Computed values

Compound	Space group	Case	Functional	Remark	Result	experimental value
MnTe2	Pa-3	-	PET-OMat-S (machine-learned potential)	-	formation energy -0.19 eV per atom	formation enthalpy -125 kJ/mol (at 298 K, from electromotive forces at 300–450 K)
VOBr	-	sheet	PBE	-	density of states within about 0.4 eV of the Fermi level 0.759 states/eV per atom; spin polarisation near the Fermi level 99.94 %; largest spin moment on one atom 1.520 μB	-
hafnium titanium nitride HfTi2N3	#71	-	PET-OMAD-S (machine-learned potential)	without LO-TO splitting	highest zone-center phonon 590 cm⁻¹	-
tantalum silicide Ta2Si	#140	Ga_Si defect, sublattice concentration 1/8	PBE	-	substitution energy 1.00 eV	-
HfZrTiSiO8	#119	-	PBE	-	transverse speed of sound in a polycrystal 3.643 km/s; elastic Debye temperature 535.0 K	-
BiSb3Se2Te4	#8	V_Te^{0} defect (site 4 of 4), 30-site supercell	PBE+D3	-	computed widest gap near the Fermi level 0.263 eV; computed gap between filled and empty levels 0.263 eV	-
In	P63/mmc	(10-10) surface, 8.7 Å film	revPBE+D3(BJ)	-	density of states within about 0.2 eV of the Fermi level 0.484 states/eV per atom	-
PbSi3C4	Pmm2	neutral C vacancy (next to 2 Si), 32-atom cell	PBEsol	-	largest shift of a host atom 0.251 Å	-
Li-Cd-Pb compound Li2CdPb	#225	Mg_Cd defect, sublattice concentration 1/8	PBE	doubtful	density of states within about 0.4 eV of the Fermi level 0.274 states/eV per atom	-
indium antimonide InSb	-	(110) surface, slab thickness = 11.7 Å	SevenNet-l3i5 (machine-learned potential)	-	surface energy 0.30 J/m²	-
scandium indium aluminum nitride Sc4InAlN6	#8	-	PBEsol	-	lattice constant a 10.36 Å; lattice constant b 3.153 Å; lattice constant c 8.902 Å	-
tungsten molybdenum selenide WMoSe4	#51	two-dimensional crystal, 2 layers thick	HSE06@PBE	-	computed band gap 1.63 eV	Mo0.5W0.5Se2 (monolayer, P63/mmc): optical gap 1.57 eV (monolayer, 300 K, photoluminescence)
hafnium oxide HfO2	#137	(100) surface, slab thickness = 3.5 Å	r2SCAN	-	ionization energy 6.45 eV	-
GeSi2	P3m1	(11-20) surface, 3.9 Å film, hydrogen-capped	r2SCAN	-	ionization energy 5.18 eV	-
Cd6Hg2MgZnSe10	#1	-	PET-OMat-S (machine-learned potential)	-	energy of mixing from Cd3HgZnSe5 and Cd3HgMgSe5 in the Cm structure 0.040 meV/atom	-
ScAlN2	P3m1	(11-20) surface, 8.3 Å film	revPBE	-	computed smallest direct gap 2.257 eV	-
rutile VO2	#136	-	PBEsol	-	volume 9.7 Å³ per atom	volume 9.77 Å³/atom (diffraction)
lead tin selenide Pb5SnSe6	#12	(010) surface, slab thickness = 12.9 Å	MS2	-	electron affinity 3.70 eV	-
Cd4SSeTe2(010) surface	#8	slab thickness = 11.0 Å	PBE	-	electron affinity 4.13 eV	-
lanthanum manganese arsenide LaMnAs	-	(100) slab, thickness t ≈ 8 Å (ordered-cell indices)	PBE	-	density of states within about 0.2 eV of the Fermi level 0.848 states/eV per atom; spin polarisation near the Fermi level -23.64 %; largest spin moment on one atom 2.109 μB	-
indium gallium antimonide InGaSb2	#156	-	PET-OMAD-S (machine-learned potential)	-	lowest optical phonon at the zone centre (negative if imaginary) 33.92 cm⁻¹	-
magnesium chromium oxide MgCr2O4	#141	-	B3LYP	-	computed widest gap near the Fermi level 4.595 eV; computed gap between filled and empty levels 4.595 eV; largest spin moment on one atom 2.429 μB	ordered moment 2.08 μB (for Cr, neutron diffraction); MgCr2O4 (Fd-3m): band gap 3.1 eV (nanostructure)
TaMoN2	P-6	-	PBE	-	density of states within about 0.4 eV of the Fermi level 0.508 states/eV per atom	-
manganese oxide MnO2	#102	P_O defect, sublattice concentration 1/24	PBE0	-	computed widest gap near the Fermi level 1.581 eV; computed gap between filled and empty levels 1.581 eV; net spin moment of the cell 3 μB; largest spin moment on one atom 3.164 μB	undoped MnO2 (β, P42/mnm): band gap 0.26 eV